Ca4Bi2Te3Br2 (space group P-3m1) was studied in optB86b-vdW, where its cell volume per atom equals 33.5 Å^3/atom.
Within DFT (LDA), BaAg2GaAs (space group I4mm) is found to have a mass density of 7.71 g/cm^3 and a DOS at the Fermi level of 0.32 per eV per atom.
BaGaBi (space group P-3m1) was studied in r²SCAN with spin-orbit coupling, where its signed inversion gap at the r2SCAN level (positive if normal, negative if inverted) equals -0.62 eV.
Li3Pt2F (space group R-3m) (wavelength: 633, thickness: 10) was studied in r²SCAN+rVV10, from the optical spectrum, where its plasma frequency of the Drude term equals 6.06 eV.
4Hc-TaSe2 (space group P63mc) was studied in r²SCAN, from the optical spectrum, where its plasma frequency of the Drude term equals 2.81 eV. Experiment gives TaSe2 (P63/mmc) a plasma energy of 0.746 eV (along c, from the spectral weight below 2,000 cm⁻¹, by infrared reflectivity, on a single crystal).
GaAsCl (space group P-3m1) was studied in HSE06 with spin-orbit coupling, where its Eg,dir − Eg (HSE06+SOC) equals 0.01 eV and its SOC-induced band gap narrowing (HSE06) equals 0.12 eV.
CaMg2Cu2 (space group I4/mmm) was studied in BEEF-vdW, where its E_form equals -0.13 eV per atom.
Ti3CO (space group P3m1) was studied in DFT (r2SCAN), where its cell volume per atom equals 11.6 Å^3/atom.
Within r²SCAN+rVV10, Ag3AsI6 (space group R3) is found to have a cell volume per atom of 36.0 Å^3/atom.
Within DFT (PBEsol), Os2TiAl (space group Fm-3m) is found to have a 300 K nanowire resistivity for a square cross section 8 nm on a side of 27.0 micro-ohm cm.
TiMnCo3Sn (space group P3m1) was studied in DFT (r2SCAN), where its net magnetization equals 1.00 Bohr magnetons per atom.
Li2PtF (space group P63/mmc) was studied in r²SCAN+rVV10, where its E_form equals -1.85 eV per atom.